Computed values

MgZnO2 (P3m1) was studied in HSE06@PBE, where its calculated smallest direct gap equals 3.302 eV. Experiment gives MgZnO2 (alloy, P63mc) a band gap of 4.5 eV (film).

Within LDA, CoPdGeSi (Pmn21) (on the lattice of CoNiGeSi) is found to have a density of states within about 0.2 eV of the Fermi level of 0.256 states/eV per atom.